r2SCAN meta-GGA run on CrSi2-type niobium digermanide, (0001) surface plane, 9.0 Å film finished: calculated bandgap = 0.0 eV [observed: bulk NbGe2 (P6222): band gap 0 eV (a metal, no gap)]
rVV10 run on KC2N5H4O6 (space group P1), sheet, 2 layers finished: calculated bandgap = 1.5 eV
evGW0@PBEsol run on monoclinic SnPbS2 (space group P2_1/c, no. 14), nanosheet, 2 layers finished: calculated bandgap = 1.9 eV [observed: bulk SnPbS2 (Pnma): optical gap 1.05 eV]
HSE06 hybrid DFT run on rhombohedral platinum diselenide (space group R-3m, no. 166) finished: calculated bandgap = 0.4 eV [observed: PtSe2 (1T, P-3m1): band gap 0.62 eV (film, bilayer, scanning tunneling spectroscopy)]
r2SCAN meta-GGA run on Mo3WOs2Te8 (space group P1) finished: calculated bandgap = 0.5 eV
HSE06 hybrid DFT run on Zr3RhN, (110) film, about 9 Å thick (on the ordered crystal's own axes), with Sn for the outermost Zr finished: calculated bandgap = 0.0 eV
DFT (PBEsol) run on hexagonal ZnYMg (space group P-62m, no. 189), (10-10) surface plane, 12.9 Å film finished: calculated bandgap = 0.0 eV
AM05 run on tetragonal In3Os (space group P4_2/mnm, no. 136) finished: calculated bandgap = 0.4 eV
HSE06+D3 run on monoclinic InAt3 (space group C2/m, no. 12), nanosheet, 1 layer finished: calculated bandgap = 2.2 eV
HSE06 hybrid DFT run on tetragonal YMg2Sr (space group P4/mmm, no. 123), (110) surface plane, 8.4 Å film finished: calculated bandgap = 0.0 eV
WC run on K3F2Br (space group Immm), (100) surface, 4.3 Å film (remark: doubtful) finished: calculated bandgap = 4.9 eV
HSE06 hybrid DFT run on hexagonal Sn2Rh4YCa (space group P-6m2, no. 187), (11-20) surface plane, 4.4 Å film finished: calculated bandgap = 0.0 eV